Calculated properties

At the r2SCAN meta-GGA level, Ag₅PS₄Cl₂ [Amm2] (remark: without LO-TO splitting) shows an ω_max(Γ) of 510 cm^-1.
At the DFT (PBEsol) level, thortveitite-type Cd2As2O7 [C2/m] (remark: without LO-TO splitting) shows an ω_max(Γ) of 908 cm^-1.
At the DFT (PBEsol) level, AgRu₃ [Pm3̄m] (remark: without LO-TO splitting) shows an ω_max(Γ) of 225 cm^-1.
At the PET-MAD-S 1.6 (machine-learned potential) level, LaAlO3 [I4/mcm] (-1.5% uniaxial strain along [001]) (remark: without LO-TO splitting) shows an ω_max(Γ) of 788 cm^-1.
At the DFT (PBEsol) level, θ-CuGa₂ [P4/mmm] (+3% biaxial strain parallel to (001)) (remark: without LO-TO splitting) shows an ω_max(Γ) of 249 cm^-1.
At the MACE-MPA-0 (machine-learned potential) level, Al₃Ti₃C₄ [P3m1] (remark: without LO-TO splitting) shows an ω_max(Γ) of 576 cm^-1.
At the DFT (PBE) level, wurtzite InP (remark: without LO-TO splitting) shows an ω_max(Γ) of 314 cm^-1. In experiments on InP (F-43m), the highest zone-centre phonon is 304 cm⁻¹ (at room temperature, by Raman scattering, on a single crystal).
At the MACE-MPA-0 (machine-learned potential) level, Lu3La3Ga2O10 [Fmm2] (remark: without LO-TO splitting) shows an ω_max(Γ) of 615 cm^-1.
At the DFT (PBE) level, SrCa2F6 [P-3m1] (remark: without LO-TO splitting) shows an ω_max(Γ) of 387 cm^-1.
According to DFT (PBE), a free-standing 2D crystal of MoS₂ (biaxially strained in plane by +1.2%) (remark: without LO-TO splitting) has an ω_max(Γ) of 453 cm^-1.
According to PET-OMat-S (machine-learned potential), PbHgS₂ [P4̄m2] (remark: without LO-TO splitting) has an ω_max(Γ) of 227 cm^-1.
According to GFN1-xTB (tight binding), ordered Si₀.₅Sn₀.₅ [Pmma] (-2.4% biaxial strain parallel to (100)) (remark: without LO-TO splitting) has an ω_max(Γ) of 472 cm^-1.
According to AM05, RuSi₂ [Fm3̄m] (cell parameters taken from NiSi₂) (remark: without LO-TO splitting) has an ω_max(Γ) of 377 cm^-1.
At the PET-MAD-S 1.6 (machine-learned potential) level, ε-Fe (+1.5% biaxial strain in (0001), no Poisson relaxation) (remark: without LO-TO splitting) shows an ω_max(Γ) of 291 cm^-1.
At the PET-OMat-S (machine-learned potential) level, BaFe2HfO6 [R32] (remark: without LO-TO splitting) shows an ω_max(Γ) of 687 cm^-1.
At the r2SCAN meta-GGA level, LaNbC2 [P4/mmm] (on the lattice of ScNbC2) (remark: without LO-TO splitting) shows an ω_max(Γ) of 710 cm^-1.
According to r2SCAN meta-GGA, SrB₆ [Pm3̄m] (remark: without LO-TO splitting) has an ω_max(Γ) of 1211 cm^-1.
At the DFT (PBE) level, α-GeTe [R3m] (remark: without LO-TO splitting) shows an ω_max(Γ) of 137 cm^-1. Experimentally, it has a highest zone-centre phonon of 127 cm⁻¹ (rhombohedral ferroelectric, Raman scattering).
At the PET-OMAD-S (machine-learned potential) level, Nb7V [P2/m] (remark: without LO-TO splitting) shows an ω_max(Γ) of 198 cm^-1.
According to MACE-MPA-0 (machine-learned potential), ordered Mg₀.₅Hg₀.₅Se [R3m] (+1.6% biaxial strain in (0001), no Poisson relaxation) (remark: without LO-TO splitting) has an ω_max(Γ) of 253 cm^-1.
According to PET-OMat-S (machine-learned potential), TiSi₂C₃ [P3m1] (remark: without LO-TO splitting) has an ω_max(Γ) of 857 cm^-1.
At the DFT (PBE) level, InGa3Sb4 [Pmm2] (remark: without LO-TO splitting) shows an ω_max(Γ) of 205 cm^-1.
According to MACE-MPA-0 (machine-learned potential), LiPbSi [P6₃/mmc] (cell parameters taken from LiPbGe) (remark: without LO-TO splitting) has an ω_max(Γ) of 237 cm^-1.
According to DFT (PBE), LiCl [P6₃mc] (remark: without LO-TO splitting) has an ω_max(Γ) of 354 cm^-1. When LiCl (Fm-3m) is measured, the highest zone-centre phonon is 201 cm⁻¹ (film, far-infrared transmission).
According to DFT (PBE), Al2B3N4P [Imm2] (+3.38% shear strain between [001] and [100]) (remark: without LO-TO splitting) has an ω_max(Γ) of 1000 cm^-1.
At the DFT (PBE) level, ordered HgS₀.₅Se₀.₅ [R3̄m] (remark: without LO-TO splitting) shows an ω_max(Γ) of 169 cm^-1.
According to optB88-vdW, cubic BAs (remark: without LO-TO splitting) has an ω_max(Γ) of 682 cm^-1. As measured, it has a highest zone-centre phonon of 698 cm⁻¹ (zinc blende, single crystal, 294 K, Raman spectroscopy).
At the MACE-MPA-0 (machine-learned potential) level, HfZr₂S₆ [I4/mmm] (remark: without LO-TO splitting) shows an ω_max(Γ) of 280 cm^-1.
According to MACE-MPA-0 (machine-learned potential), Cs₂MoZnF₆ [Fm3̄m] (remark: without LO-TO splitting) has an ω_max(Γ) of 476 cm^-1.
According to DFT (PBE), BiTe [Fm3̄m] (+1.5% biaxial strain in (110), no Poisson relaxation) (remark: without LO-TO splitting) has an ω_max(Γ) of 82 cm^-1. In experiments on BiTe (P-3m1), the highest zone-centre phonon is 128 cm⁻¹ (film, Raman at room temperature).
According to DFT (PBE), ordered ZnTe₀.₂₅Se₀.₇₅ [P4̄3m] (at 4 GPa) (remark: without LO-TO splitting) has an ω_max(Γ) of 217 cm^-1.
At the PET-OMat-S (machine-learned potential) level, Sn₅ZnSSe₅ [Pm] (remark: without LO-TO splitting) shows an ω_max(Γ) of 243 cm^-1.